According to EAM (force field), Ta4FeCo (space group I422) (+1.5% shear strain between [110] and [001]) has a strain energy per atom of 0.580 meV per atom and a shear stress σs of 0.811 GPa. According to vdW-DF3-opt1, BaPtInSn2 (space group Imm2) has a density of electronic states g(E) within roughly 0.2 eV on either side of the Fermi level of 0.416 states/eV per atom. According to r²SCAN, CdBe6S7 (space group R3m) has a static dielectric constant ε0 of 7.7. At the HSE06 level, ScPtC2 (space group P4/nmm) (constrained to the ScCoC2 lattice) shows a calculated energy band gap of 0.00 eV. At the HSE06 level, ScVB4 (space group P6/mmm) (remark: doubtful: it includes the strain energy of another functional's geometry) shows a heat of formation of -0.91 eV per atom. As measured, Sn (Fd-3m) has a band gap of 0.0 eV (α, 0 K). According to HSE03, diamond cubic Sn has a calculated energy band gap of 0.00 eV. According to PBEsol, Sc2In2O (space group R-3m) has a V/N of 18.2 A^3/atom. At the HSE06 level, MoPtAl2 (space group P4/mmm) (-2% isotropic strain within the (001) plane) shows a V/N of 14.3 A^3/atom. As measured, AgInSe2 (chalcopyrite, I-42d) has a Debye temperature of 138 K (single crystal). As measured, AgInSe2 (tetragonal chalcopyrite, I-42d) has a longitudinal speed of sound of 3.296 km/s (ceramic, ultrasonic resonance interference) and a transverse speed of sound of 1.515 km/s (ceramic, ultrasonic resonance interference). According to MACE-MPA-0 (machine-learned potential), AgInSe2 (space group P3m1) has a second-order elastic constant C44 of 6.49 GPa, a VRH Poisson's ratio of 0.402, a polycrystalline longitudinal elastic wave velocity vl of 3.103 km/s, an isotropic aggregate VS of 1.254 km/s and a Debye characteristic temperature from elastic data of 137.2 K. In the lab, Ge2N2O (Cmc21) shows a volume of 13.68 Å³/atom (diffraction). At the MACE-MPA-0 (machine-learned potential) level, Ge2N2O (space group Cc) shows a V/N of 13.6 A^3/atom. According to PBEsol, BaAgN2 (space group P4/mmm) has a V/N of 16.7 A^3/atom. According to PET-OMAD-S (machine-learned potential), Ga6PAs5 (space group C222) has a Voigt–Reuss–Hill shear modulus of 37.82 GPa, a VRH Young's modulus of 95.21 GPa, a VRH Poisson's ratio of 0.259, a Vickers hardness HV from an empirical formula of 5.711 GPa, a polycrystalline longitudinal elastic wave velocity vl of 4.761 km/s and an isotropic aggregate VS of 2.717 km/s. At the HSE06 level, CsMgBr3 (space group P63/mmc) shows a calculated min. direct gap of 5.254 eV. According to mBEEF, Lu2TeH4 (space group R-3m) (remark: doubtful: the cell isn't fully relaxed) has a heat of formation of -0.75 eV per atom. According to HSE06, MnCoNi4 (space group Pmm2) (P = 10 GPa) (remark: doubtful: the cell isn't fully relaxed) has a calculated energy band gap of 0.00 eV. At the SevenNet-l3i5 (machine-learned potential) level, NiCo2Pt (space group P4/mmm) shows a Voigt–Reuss–Hill shear modulus of 95.93 GPa, a VRH Young's modulus of 252.1 GPa, a second-order elastic constant C11 of 292.4 GPa, a second-order elastic constant C12 of 198.0 GPa, a second-order elastic constant C13 of 176.2 GPa and a second-order elastic constant C33 of 353.2 GPa.